First-principles data

formula	symmetry	theory	calculated E_g [eV]	measured
WOs	Pmma	DFT (PBE)	0.00	WOs (phase not stated): band gap = 0 eV (a metal, no gap)
RbAuO₂	Cmcm, no. 63	HSE06 hybrid DFT	3.29	-
RuBi₄Br₂	C2/m, no. 12	HSE06 hybrid DFT	1.00	-
KSnP	P6₃mc, no. 186	HSEsol	1.44	-
NaCuMnTe₂	P3m1, no. 156	HSE06 hybrid DFT	1.86	-
TlCuSe	P4/nmm, no. 129	HSE06 hybrid DFT	0.54	TlCuSe (P4/nmm): band gap = 0.56 eV (polycrystal, doped, Arrhenius fit of Hall carrier density)
alpha-MnTe	P63/mmc	HSE06 hybrid DFT	1.37	optical gap = 1.25 eV (hexagonal, 300 K, optical absorption and reflection)
HgSe	R-3	r2SCAN meta-GGA	1.52	HgSe (F-43m): band gap = 0.0 eV (zero-gap material)
Cs₂MgBr₄	I4/mmm, no. 139	HSE06 hybrid DFT	5.00	-
Zr5Pb3Sn	P63/mcm	HSE06 hybrid DFT	0.00	-
Cs₃Mo₆Se₇	Amm2, no. 38	r2SCAN meta-GGA	0.00	-
RbSbS₂	P1̄, no. 2	r2SCAN+rVV10	2.14	-
Eu₂TaO₂N₂	I4/mmm, no. 139	r2SCAN+rVV10	0.00	-
Mg₂PoTe	I4̄2d, no. 122	an optimally tuned hybrid with spin-orbit coupling	2.73	-
palmierite-type Ba₃Nb₂O₈	-	HSE06 hybrid DFT	6.14	-
BaLuCuSe₃	Cmcm, no. 63	HSE06 hybrid DFT	1.74	-
CuBe₃GaTe₅	P1, no. 1	r2SCAN meta-GGA	1.50	-
LiGaSi	P6₃mc, no. 186	HSE06 hybrid DFT	0.00	-
NaRuO3	C2/m	r2SCAN+rVV10	1.07	-
MgF₂·4H₂O	I4/m, no. 87	DD-r2SCANH	10.88	-
ordered ThSe₁.₅S₀.₅	P2₁/m, no. 11	HSE06 with spin-orbit coupling	0.96	-
TlMo₃S₃	P6₃/m, no. 176	HSE06 hybrid DFT	0.00	-
MgZn2S3	Imm2	DD-RSH-CAM with spin-orbit coupling	4.50	-
RbP₃O₈	P1, no. 1	DD-r2SCANH with spin-orbit coupling	10.35	-